DFT results

F₁₂Mg₃Ni₂ in #146 by r2SCAN+U → volume 10.9 Å³ per atom
selenium disulphide (SeS₂) in #5, treated as non-magnetic by GGA-PBE → density 2.37 g/cm³, cohesive energy 2.86 eV/atom
F₁₅Ti₃V₂ in #10 by r2SCAN+U (remark: the magnetic order is undecided) → largest atomic moment 1.62 μB, magnetisation 0.00 T, lead of parallel spins over the best other order -24 meV per magnetic atom
As₂KNa₃Rb₂ in #224 by r²SCAN → energy of formation -0.44 eV per atom
lithium zinc nitride (LiZnN) in #194 by r²SCAN → energy of formation -0.20 eV per atom [lab value: LiZnN (F-43m): formation enthalpy = -137 kJ/mol, or -0.475 eV/atom (powder, high-temperature oxide melt drop solution calorimetry)]
YOsIrB2 in Fdd2 by GGA-PBE → bulk modulus 197 GPa
potassium tin tribromide (KSnBr₃) in #161 by a fit to the RPA's screening (on r2SCAN's bands) → inverse range of the screening 1.09 Å⁻¹
Ca7Si2Sb2 in R-3m by diffusion Monte Carlo on cohesion (with LDA's fixed nodes) → cohesive energy by diffusion Monte Carlo 3.25 eV per atom
AuRbS₂ in #47 by r²SCAN → density 5.09 g/cm³, energy above competing phases 10 meV/atom, cohesive energy 3.20 eV/atom
Ge₂La₃Na₃Sn in #26 by r²SCAN → density 4.93 g/cm³, cohesive energy 3.48 eV/atom, states at Fermi level 0.03 per eV per atom
antifluorite Rb2Te in Fm-3m by HSE06, on r2SCAN+rVV10's cells → slope of the HSE06 band gap with pressure 145 meV per GPa, HSE06 gap's slope with the logarithm of the volume -1.95 eV
cubic RbNiF3 in Pm-3m by r²SCAN → net moment 0.00 μB per atom [lab value: RbNiF3 (6H, P63/mmc): saturation moment per atom = 0.152 μB]